Compound & Space group & Case & Method & Mean atomic volume [A^3/atom] & observed \\
\hline
Pd & Im-3m & - & GFN1-xTB (tight binding) & 16 & Pd (Fm-3m): volume 14.71 Å³/atom (diffraction) \\
orthorhombic PbBaO$_{3}$ & - & [100] axis strained uniaxially by -1% & LDA & 15 & unstrained PbBaO3 (Imma): volume 15.44 Å³/atom (diffraction) \\
TaScBa$_{2}$O$_{6}$ & Amm2, orthorhombic & - & MACE-MPA-0 (machine-learned potential) & 15 & - \\
W$_{3}$TaS$_{8}$ & Cm, monoclinic & under biaxial strain of +1% in the (100) plane & LDA & 17 & - \\
ordered W$_{0.25}$Mo$_{0.75}$Se$_{2}$ & Pmm2, orthorhombic & under biaxial strain of -0.75% in the (010) plane & rev-vdW-DF2 & 20 & - \\
BaSi$_{2}$ & P6/mmm, hexagonal & - & PBE+D3 & 25 & volume 26.87 Å³/atom (diffraction) \\
Co$_{2}$Mn$_{2}$N & Cmmm, orthorhombic & [100] axis strained uniaxially by +1% & PET-OMat-S (machine-learned potential) & 10 & - \\
Ge3Si & P-6m2 & +2% uniaxial strain along [0001] & GFN1-xTB (tight binding) & 24 & - \\